Calculated properties

Q: What does HSE06 hybrid DFT give for a neutral O vacancy (site 3 of 4) in Na4TiO4 (P-1) (36-atom cell)?
A: The theoretical widest gap near the Fermi level is 2.943 eV and the theoretical gap between filled and empty levels is 2.148 eV.

Task: estimate the B3LYP result for Ga2BP3 (Cm).
Answer: theoretical widest gap near the Fermi level 2.030 eV and theoretical gap between filled and empty levels 2.030 eV

Q: What does HSE06 hybrid DFT give for a neutral Sn monovacancy (V_Sn) in Ge₃Si₂Sn (No. 9) (36 atoms per supercell)?
A: The theoretical widest gap near the Fermi level is 0.345 eV and the theoretical gap between filled and empty levels is 0.000 eV.

Task: estimate the revPBE0 result for orthorhombic copper metagermanate (No. 51) (remark: not the ground state).
Answer: theoretical widest gap near the Fermi level 4.156 eV, theoretical gap between filled and empty levels 4.156 eV and largest spin moment on one atom 0.779 μB
Experimentally, it has a band gap of 3.5 eV (orthorhombic chain germanate, optical absorption).